formula	symmetry	case	method	remark	result	lab value
SnO2	Fd-3m	-3.6% uniaxial strain along [110]	BLYP	-	volume 16.2 Å³ per atom	unstrained SnO2 (P42/mnm): volume 11.92 Å³/atom (diffraction)
rhombohedral Al2C3V5	R-3m, No. 166	-	HSE06	-	density of states within about 0.2 eV of the Fermi level 0.371 states/eV per atom	-
Ca2USb2O10	C2/m	-	r2SCAN+D3(BJ)	-	energy of formation -2.44 eV per atom	-
tetragonal Ga2InP4Ti	P-42m, No. 111	-	r²SCAN	-	net moment 0.12 μB per atom	-
cubic AgCl6Cs2Rh	Fm-3m, No. 225	-	WC	-	median energy of the optical transitions 3.593 eV	-
MgSbF5	Immm	-	HSE06	-	volume 14.9 Å³ per atom	-
cubic double perovskite AlO6Sr2Ta	-	+1.5% (110) biaxial strain, out-of-plane dimension fixed	r2SCAN0	-	computed smallest direct gap 6.118 eV; median energy of the optical transitions 12.14 eV	-
orthorhombic O8Ru2TaV	Imm2, No. 44	-	TASK	-	density of states within about 0.4 eV of the Fermi level 0.422 states/eV per atom	-
trigonal BaBiO6Rh	P-31c, No. 163	-	HSE06	-	computed band gap 1.30 eV	-
CH4N2S	P21/c	at 4 GPa	HSE06+D3	doubtful	mean electron mass 1.35 electron masses	-
orthorhombic BiCu2LaO2Te2	Cmm2, No. 35	chemically ordered, Cmm2	r²SCAN	-	energy of formation -1.37 eV per atom	-
orthorhombic Mg3MoN4	Pmn21, No. 31	+0.75% isotropic strain within the (010) plane	PBEsol	doubtful	mean electron mass 2.63 electron masses	-
Ti2MoSe2Te4	P3m1	on the lattice of Ta2MoSe2Te4	r2SCAN+rVV10	-	mean distance to the nearest neighbour 2.697 Å; mean distance from the Ti site to its 6 nearest neighbours 2.748 Å	-
cubic CaF6Mn	Fm-3m, No. 225	-	vdW-DF-C09	-	net moment 0.38 μB per atom	-
cubic Al3Fe5	Im-3m, No. 229	+2% isotropic strain within the (001) plane	PBEsol+SOC	-	computed band gap 0.00 eV	-
orthorhombic GeNZr3	Cmcm, No. 63	-	PBEsol	-	lowest optical phonon at the zone centre (negative if imaginary) 121.8 cm⁻¹	-
monoclinic Bi2La4Sb2YZr3	C2, No. 5	-	HSE12s	-	computed band gap 0.00 eV	-
A15 PtV3	Pm-3n, No. 223	-	SCAN	doubtful: it includes the strain energy of another functional's geometry	energy of formation -0.66 eV per atom	-
C6H4BrN3	Fdd2	-	rVV10	-	hole mass (harmonic mean over directions) 2.939 m_e	-
orthorhombic MnO8Sc2Te	Cmmm, No. 65	NM calculation	PBEsol	doubtful: two programs disagree under PBEsol	computed band gap 0.00 eV	-
rhombohedral CdCeOP	R-3m, No. 166	-	MACE-MPA-0 (machine-learned potential)	-	volume 19.8 Å³ per atom	-
monoclinic C8HfMo2TaZr4	C2/m, No. 12	-1% isotropic strain within the (001) plane	r²SCAN	-	longest distance from Zr to its first shell of neighbours 2.327 Å; strain normal to the (001) plane 0.608 %	-
monoclinic C6H6Se4	P21, No. 4	-	HSE06+D3	-	mean distance from the Se site to its first shell of neighbours 1.865 Å	-
InGaMgO4	R3m	+1.6% biaxial strain in the (0001) plane, other dimensions held	PBEsol0	-	computed smallest direct gap 4.235 eV	-